- rhombohedral LiBS2 in No. 160: PBE+D3(BJ) formation energy from the elements -0.66 eV atom⁻¹
- orthorhombic W3Mo3B2P2 in No. 38: PET-MAD-S 1.6 (machine-learned potential) formation energy from the elements -0.23 eV atom⁻¹
- trigonal SnTiSSe3 in No. 156: r²SCAN+D3(BJ) formation energy from the elements -0.88 eV atom⁻¹
- rhombohedral CaAl2HfO6 in No. 155: DFT-PBE (remark: doubtful: it includes the strain energy of another functional's geometry) formation energy from the elements -3.07 eV atom⁻¹
- trigonal ScIn3O6 in No. 164: SevenNet-0+D3(BJ) (machine-learned potential) formation energy from the elements -2.07 eV atom⁻¹
- D03 Fe3Si: DFT-PBE formation energy from the elements -0.32 eV atom⁻¹ [lab value: formation enthalpy -0.243 eV/atom (298 K)]
- cubic AgPd2Ge in No. 225: DFT-PBEsol formation energy from the elements -0.26 eV atom⁻¹
- trigonal MoSiC2 in No. 156: DFT (LDA) (remark: doubtful: it includes the strain energy of another functional's geometry) formation energy from the elements 0.22 eV atom⁻¹
- monoclinic ordered Hf0.5Zr0.5O2 in No. 14: DFT-PBE (remark: doubtful: it includes the strain energy of another functional's geometry) formation energy from the elements -3.49 eV atom⁻¹
- Sc2YAl2N5 in C2/m: rev-vdW-DF2 formation energy from the elements -1.70 eV atom⁻¹
- Cu6AlSn in Pmm2: PET-OMAD-S (machine-learned potential) formation energy from the elements -0.10 eV atom⁻¹
- trigonal NbMoN2 in No. 156: DFT-PBE (remark: doubtful: it includes the strain energy of another functional's geometry) formation energy from the elements -0.71 eV atom⁻¹
- trigonal GeSiCSn in No. 156: DFT-PBEsol formation energy from the elements 0.38 eV atom⁻¹
- InGaAl2Sb4 in Pmm2: revPBE formation energy from the elements -0.18 eV atom⁻¹
- trigonal AuCu2I3 in No. 156: DFT-PBE (remark: doubtful: it includes the strain energy of another functional's geometry) formation energy from the elements -0.14 eV atom⁻¹
- tetragonal Sr2TiBiO6 in No. 123: SevenNet-0 (machine-learned potential) formation energy from the elements -2.39 eV atom⁻¹
- tetragonal PbMgSSe in No. 123: DFT-PBEsol formation energy from the elements -0.82 eV atom⁻¹
- cubic SnZr3Ge4 in No. 215: PBE+rVV10L formation energy from the elements 0.31 eV atom⁻¹
- orthorhombic NbIrCoNi in No. 47: DFT (LDA) formation energy from the elements -0.40 eV atom⁻¹
- tetragonal ordered Cd0.2Zn0.8S in No. 119: DFT-PBEsol (remark: doubtful: it includes the strain energy of another functional's geometry) formation energy from the elements -0.80 eV atom⁻¹
- orthorhombic ordered GeS0.8Se0.2 in No. 71: DFT (LDA) formation energy from the elements -0.31 eV atom⁻¹
- hexagonal Hf2Ni12P7 in No. 174: DFT-PBE formation energy from the elements -0.71 eV atom⁻¹
- trigonal Ga6Al2PAs7 in No. 156: PBEsol+D3 (remark: doubtful: it includes the strain energy of another functional's geometry) formation energy from the elements -0.34 eV atom⁻¹
- CoPt in Pm-3m: DFT-PBE formation energy from the elements 0.08 eV atom⁻¹ [lab value: CoPt (P4/mmm): formation enthalpy -25 kJ/mol (thermochemical compilation)]